Within optB88-vdW, LaTaNbIr₂ [F222] is found to have a volume of 21.5 Å³ per atom. WV₂S₆ [R3̄] was studied in rVV10, where its volume equals 17.9 Å³ per atom. PbZrO3 [R-3] was studied in optB88-vdW (remark: doubtful: it relaxed to a cell whose proportions differ from the given one's by over 8%), where its volume equals 16.0 Å³ per atom. Experiment gives PbZrO3 (Pbam) a volume of 14.27 Å³/atom (100 K, diffraction). LiLa₂NbO₆ [P2₁/c] (ε_biax = +0.5% in the (001) plane) was studied in MACE-MPA-0 (machine-learned potential), where its volume equals 13.3 Å³ per atom.